alpha-ZnP2 in P43212 by r²SCAN => shear modulus 47.5 GPa, Young's modulus 118 GPa, Poisson ratio 0.24, density 3.59 g/cm³, hydrostatic bulk modulus 77.3 GPa, universal anisotropy index 0.23; vs measured: shear modulus 39.3 GPa (single crystal, ultrasonic velocities), density 3.51 g/cm³ (tetragonal), bulk modulus 62.91 GPa (listed as experimental)